Simulation summary

ordered SrSi$_{0.5}$Ge$_{0.5}$O$_3$ (Fm$\bar{3}$m) was studied in MACE-MPA-0 (machine-learned potential), where its energy of formation equals -2.6 eV/atom. Within PET-OMAD-S (machine-learned potential), Cs$_2$AgAs (Cmcm) (remark: without LO-TO splitting) is found to have a top optical phonon of 217 cm-1. Within WC, LiLaS$_2$ (P$\bar{3}$m1) (on the lattice of LiYS2) is found to have a theoretical smallest direct gap of 1.446 eV. Within WC, Ca$_2$P (Pnnm) is found to have a volume of 31 Å³/atom. In experiments on SiO2 (P3221), the volume is 12.56 Å³/atom (298 K, diffraction). SiO$_2$ (silica) (C2) was studied in non-SCC DFTB (tight binding), where its volume equals 16 Å³/atom. Na$_2$MoO$_2$Te$_2$ (C2/c) was studied in PBEsol (remark: without LO-TO splitting), where its top optical phonon equals 896 cm-1. Within v2-sregTM, YRhIn$_2$ (Cmcm) (-0.8% biaxial strain in the (100) plane) is found to have a density of states within about 0.2 eV of the Fermi level of 0.536 states/eV per atom. YZnSbS (R$\bar{3}$m) was studied in PET-OMAD-S+D3(BJ) (machine-learned potential), where its energy of formation equals -1.1 eV/atom. PbSe2 (I4/mcm) (+1.5% uniaxial strain along [100], other dimensions held) was studied in PBEsol, where its lowest optical phonon at the zone centre (negative if imaginary) equals -47.26 cm⁻¹. SnGe$_4$Si (Imm2) was studied in r2SCAN (remark: without LO-TO splitting), where its top optical phonon equals 376 cm-1. Within WC, MgIn$_3$ (Pm$\bar{3}$m) is found to have a density of states within about 0.2 eV of the Fermi level of 0.396 states/eV per atom and a mean Fermi velocity of 12.54 10⁵ m/s. In experiments on ZrAl (Cmcm), the density is 5.022 g/cm³ (X-ray density) and a = 3.359, b = 10.887, c = 4.274 Å (polycrystal, X-ray powder films, on the paper's own axes). Within r2SCAN, CrB-type ZrAl is found to have a density of 5.003 g/cm³, a mean distance to the nearest neighbour of 2.760 Å, a lattice constant a of 3.375 Å, a lattice constant b of 10.89 Å, a lattice constant c of 4.268 Å and a mean distance from the Al site to its 9 nearest neighbours of 2.866 Å. LuInSe$_2$ (Amm2) was studied in HSE06, where its energy of formation equals -1.2 eV/atom. Within PET-MAD-S 1.6+D3(BJ) (machine-learned potential), Se$_2$Br (C2/m) (remark: without LO-TO splitting) is found to have a top optical phonon of 245 cm-1. Rb$_2$HfBr$_4$I$_2$ (C2/m) was studied in PBEsol, where its static permittivity equals 8. Ba3Se2Te (P-3m1) was studied in LDA, where its elastic Debye temperature equals 206.3 K.